Cr3V [Fm-3m]
functional: r²SCAN
second-order elastic constant C44: 75.75 GPa
polycrystalline Poisson's ratio ν (Hill average): 0.320
aggregate compressional wave velocity VP: 7.433 km/s
vt (polycrystal): 3.822 km/s
Debye temperature from elastic constants: 562.2 K

WTiN [Imma]
functional: GGA-PBEsol
ΔHf: -0.90 eV/atom

GeInSbSe [P3m1]
functional: RPA@r2SCAN
ΔHf: -0.24 eV/atom

Zn2Be3S3Se2 [R3m]
functional: r²SCAN
lowest ω_opt(Γ) (< 0 if imaginary): 48.54 cm⁻¹
ε∞ (isotropic average): 5.477
long-wavelength index of refraction (isotropic average): 2.340
optical anisotropy Δn (ne − no): 0.025

Be2Si2P3Bi [C2]
functional: N12
directional harmonic mean hole mass ⟨1/mh*⟩⁻¹: 0.319 mₑ
VRH shear modulus G: 63.75 GPa
modulus of elasticity (Hill average): 154.9 GPa
polycrystalline Poisson's ratio ν (Hill average): 0.215
aggregate compressional wave velocity VP: 6.372 km/s

Sn2AuSb [R-3m]
functional: WC
DOS near EF (about ±0.2 eV): 0.442 states/eV per atom
average Fermi velocity: 9.608 10⁵ m/s

ZnSrO2 [Pnma], pressurized to 8 GPa
functional: DD-r2SCANH
calculated lowest direct bandgap: 5.222 eV
observed: ZnSrO2 (Pnma): band gap = 3.95 eV (nanostructure, optical absorption edge)

Cu4IrTi [F-43m]
functional: DFT-LDA
DOS near EF (about ±0.2 eV): 0.759 states/eV per atom

Rh5Nb [Cmmm], ε_biax = +2.4% in the (001) plane
functional: HSE
DOS near EF (about ±0.2 eV): 0.521 states/eV per atom
energy relative to the unstrained structure: 21.83 meV/atom
average in-plane normal stress (+ tensile, − compressive): 9.990 GPa

AlGaO3 [R3m], pressurized to 0.5 GPa
functional: PBEsol+D3
cell volume per atom: 10.3 Å3/atom

ZnBaO2 [Cmcm]
functional: GGA-PBEsol
static dielectric constant κ: 19.5

Au6MgAl [Fm-3m]
functional: HSE
compression modulus: 132 GPa

wurtz-stannite CdCu2SiS4, pressurized to 7.5 GPa
functional: HSE
calculated lowest direct bandgap: 2.643 eV
observed: CdCu2SiS4 (orthorhombic, Pmn21) at ambient pressure: band gap = 2.45 eV

Mg2BaSeS2 [Immm], +3% axial strain in the [001] direction
functional: HSE
calculated bandgap: 2.72 eV

AlPt2MgBa [I-4m2]
functional: HSE
DOS near EF (about ±0.2 eV): 0.374 states/eV per atom

MgSiO3 [R3c]
functional: rigid-ion Morse (force field)
lowest ω_opt(Γ) (< 0 if imaginary): 200.6 cm⁻¹

AlGa2ZnBa [I-4m2]
functional: MS2
DOS near EF (about ±0.2 eV): 0.323 states/eV per atom

PdV6Si [Pm-3]
functional: PET-OMAD-S (machine-learned potential)
ΔHf: -0.36 eV/atom

ordered YIn0.5Al0.5 [Amm2]
functional: optB88-vdW
DOS near EF (about ±0.2 eV): 0.926 states/eV per atom

ordered Cd0.5Zn0.5Se0.5Te0.5 [R3m]
functional: vdW-DF-C09
cell volume per atom: 29.0 Å3/atom

SnGe3 [P3m1]
functional: HSE
calculated bandgap: 0.00 eV

Be2CdSe3 [Cc]
functional: HISS
cell volume per atom: 20.2 Å3/atom

Mg2ZnPb3Se3Te3 [P31m]
functional: HSE
calculated bandgap: 1.50 eV

NiBa3O4 [R-3c], -1.2% axial strain in the [11-20] direction
functional: GGA-PBEsol
total magnetic moment per atom: 0.25 Bohr magnetons per atom